Simulation summary

At the PBEsol level, CoNi3 (I4/mmm, tetragonal) shows an a of 3.452 Å, a unit-cell edge length c of 6.959 Å, a ρ of 9.414 g/cc, a mean nearest-neighbor separation of 2.441 Å and a shortest interatomic distance of 2.441 Å. At the PBEsol level, Bi2O2Se (I4/mmm) shows a mean atomic volume of 18 Å³ per atom. As measured, it has a volume of 18.49 Å³/atom (diffraction). According to HSE06@PBE, BeZnSTe (010) (Cm, monoclinic) (7.7 Å thick film) has a CBM depth below vacuum of 3.0 eV. According to SevenNet-l3i5 (machine-learned potential), Sr2CoH6 (111) (Fm-3m, cubic) (17.2 Å thick film) has a surface formation energy of 0.3 J/m^2. According to PBE+D3, a N substitutional on O in HAlO2 (Pa-3, cubic) (1 out of 16) (remark: doubtful: it includes the strain energy of another functional's geometry) has an energy of substitution of 5.2 eV. According to PBEsol, the (100) surface of CrAs (Pnma) (11.2 Å film) (remark: doubtful: the cells may differ in a second way, such as a distortion that only some of them made, so their differences needn't come from the stated change) has a surface formation energy of 2.2 J/m^2. According to PBEsol, rutile MgF2 (P4_2/mnm, tetragonal) has a ΔEf of -3.5 eV/atom. In experiments on it, the formation enthalpy is -1127.7 kJ/mol (298 K). At the PBEsol level, a neutral Al vacancy (site 1 of 3) in HfAl3 (C2/m, monoclinic) (32-atom supercell, Al-rich conditions) shows an E_form of 1.7 eV. At the PBE level, WSiC2 (11-20) (R3m, rhombohedral) (9.3 Å thick film) shows an E_vac − EF of 4.7 eV. According to rev-vdW-DF2, a sheet of Bi5SbSeTe8 (Cm) (1 layer) has an IP of 5.2 eV. According to PBE, NbAs2 (010) (C2/m, monoclinic) (6.8 Å thick film) has a mean nearest-neighbor separation of 2.570 Å, an extent of the slab's atomic coordinates along the surface normal of 5.206 Å and a shortest interatomic distance of 2.498 Å. At the MACE-MPA-0+D3(BJ) (machine-learned potential) level, scheelite ThGeO4 shows a mean atomic volume of 13 Å³ per atom. Measurements on ThGeO4 (I41/amd) find a volume of 14.24 Å³/atom (diffraction). According to PBEsol, a (111) slab of Ir (film thickness ~11 Å) has an E_vac − EF of 5.7 eV. At the PBE level, a nanosheet of TaPtAs2Br2 (Pm, monoclinic) (layer count 2) (remark: doubtful) shows an E_vac − EF of 4.7 eV. At the PBEsol level, BaSrHfTiO6 (I-4, tetragonal) shows a total (electronic + ionic) dielectric constant of 88. At the r2SCAN+rVV10 level, a neutral O interstitial in TiZrS2Se2 (P-3m1, trigonal) (supercell size: 24 atoms) shows a max. displacement of host atoms of 1.093 Å. At the PBEsol level, a neutral H interstitial in Ga3AlN4 (Cm, monoclinic) (supercell size: 32 atoms) shows a max. displacement of host atoms of 0.481 Å. According to r²SCAN, a Pb substitutional on Sb in Pt2Bi3Sb (R-3, rhombohedral) (1 out of 4) has an energy of substitution of 0.5 eV. At the MACE-MPA-0 (machine-learned potential) level, alpha-cristobalite SiO2 (001) (10.7 Å thick film) shows a surface formation energy of 1.9 J/m^2. Experiment gives SiO2 (phase not stated) a mean surface energy of 0.3 J/m². At the PBEsol level, the (110) surface of 3C-SiC (F-43m) (6.2 Å film, hydrogen-capped) shows a nucleus-to-nucleus film thickness excluding hydrogen atoms of 4.597 Å and a minimum pair distance r_min (H atoms omitted) of 1.868 Å. According to HSEsol, Cd5S2Se2Te (100) (I-4m2, tetragonal) (6.5 Å thick film) has a calculated minimum direct band gap of 1.993 eV. At the LDA level, a F substitutional on O in montroydite (HgO) (1 out of 16) (remark: doubtful: it includes the strain energy of another functional's geometry) shows an energy of substitution of -0.8 eV. At the PBEsol level, Ta6CN2 (P312) shows a ΔEf of -0.9 eV/atom. According to optB88-vdW, a neutral C vacancy in α-Ta2C (P-3m1) (27-atom cell) has a DOS near EF (about ±0.4 eV) of 0.408 states/eV per atom.